Simulation summary

Calculations on orthorhombic CuPtSi in Pnma with r2SCAN yield a shear modulus of 25.5 GPa and a Young's modulus of 73 GPa. Calculations on monoclinic Mn₅O₁₀H₂ in Cm with r2SCAN+U yield a shear modulus of 101 GPa and a Young's modulus of 252 GPa. Calculations on cubic Bi₄Pd₃Sm₃ in I4̄3d with r2SCAN yield a shear modulus of 14 GPa and a Young's modulus of 41 GPa. With r2SCAN, we obtain for cubic GaCuNiLi in F4̄3m a shear modulus of 43 GPa and a Young's modulus of 115 GPa. Calculations on tetragonal Ni₂MgH₃ in I4/mmm with PBE yield a shear modulus of 37 GPa and a Young's modulus of 101 GPa. Calculations on tetragonal Ir₂ThGe₂ in P4/nmm with r2SCAN yield a shear modulus of 70 GPa. With r2SCAN, we obtain for hexagonal BeScP in P6₃/mmc a shear modulus of 102 GPa and a Young's modulus of 239 GPa. With r2SCAN+U, we obtain for rhombohedral Al₂NiGeO₆ in R3 a shear modulus of 134 GPa and a Young's modulus of 339 GPa. With r2SCAN+rVV10, we obtain for Cs2HgFe(CN)6 in Fm-3m a shear modulus of 4 GPa and a Young's modulus of 12 GPa. With r2SCAN, we obtain for orthorhombic BeNiHf in Pnma a shear modulus of 71.5 GPa and a Young's modulus of 186 GPa. With r2SCAN, we obtain for hexagonal BeGdB in P6̄m2 a shear modulus of 73.9 GPa and a Young's modulus of 180 GPa. With r2SCAN, we obtain for Sc3Ni2CuAl3 in P-62m a shear modulus of 38 GPa and a Young's modulus of 102 GPa. Calculations on monoclinic magnesium tetraphosphide in P2₁/c with r2SCAN yield a shear modulus of 42 GPa and a Young's modulus of 103 GPa. Calculations on monoclinic PbNaCsO₃ in C2/c with r2SCAN+rVV10 yield a shear modulus of 20 GPa and a Young's modulus of 53 GPa. Calculations on tetragonal OsBeCa₂N₄ in I4̄ (NSP calculation) with r2SCAN+rVV10 yield a shear modulus of 60 GPa and a Young's modulus of 157 GPa. With r2SCAN, we obtain for hexagonal PdZrP in P6̄2m a shear modulus of 71 GPa and a Young's modulus of 187 GPa. With r2SCAN+rVV10, we obtain for orthorhombic strontium chlorite in Ccce a shear modulus of 21 GPa and a Young's modulus of 51 GPa. Calculations on hexagonal molybdenum mononitride in P6₃/mmc with r2SCAN yield a shear modulus of 189.8 GPa and a Young's modulus of 486 GPa. As measured, MoN (P63mc) has a shear modulus of 190 GPa (ultrasonic sound velocities). With r2SCAN+rVV10, we obtain for monoclinic Pt₃Tl₂Se₄ in P2/m a shear modulus of 17 GPa and a Young's modulus of 46 GPa. Calculations on Ca3IrPd2In3 in P-62m (no spin) with r2SCAN yield a shear modulus of 28 GPa and a Young's modulus of 74 GPa. With PBE, we obtain for cubic Nb₄TaTi₃ in Im3̄m a shear modulus of 24 GPa and a Young's modulus of 67 GPa. With r2SCAN+rVV10, we obtain for tetragonal Zn₂Cd₂RbSb₃ in P4mm a shear modulus of 9 GPa and a Young's modulus of 25 GPa. Calculations on trigonal TlHgSi₅As₃ in P3m1 with r2SCAN+rVV10 yield a shear modulus of 19 GPa and a Young's modulus of 49 GPa. Calculations on hexagonal Rh₆ScAs₄ in P6̄m2 with r2SCAN yield a shear modulus of 57 GPa and a Young's modulus of 156 GPa. With r2SCAN, we obtain for orthorhombic OsNi₂Re in Pmmn a shear modulus of 114 GPa and a Young's modulus of 305 GPa. With r2SCAN, we obtain for hexagonal CuYGe in P6₃/mmc a shear modulus of 60 GPa and a Young's modulus of 149 GPa. Calculations on AgBiPo2 in Pnma with r2SCAN+rVV10 yield a shear modulus of 13 GPa and a Young's modulus of 36 GPa. Calculations on monoclinic iron(III) arsenate in P2₁/c with r2SCAN+U yield a shear modulus of 126 GPa and a Young's modulus of 317 GPa. Calculations on orthorhombic HgAgTlTeSe in Pnma (NSP calculation) with r2SCAN+rVV10 yield a shear modulus of 12.9 GPa and a Young's modulus of 34.9 GPa. Calculations on hexagonal MnTh₂Si₃ in P6/mmm with r2SCAN yield a shear modulus of 78 GPa and a Young's modulus of 190 GPa. With r2SCAN, we obtain for monoclinic lithium metaborate in P2₁/c a shear modulus of 36.4 GPa and a Young's modulus of 91 GPa. With r2SCAN+rVV10, we obtain for orthorhombic VAgRb₂S₄ in Fddd a shear modulus of 10 GPa and a Young's modulus of 25 GPa.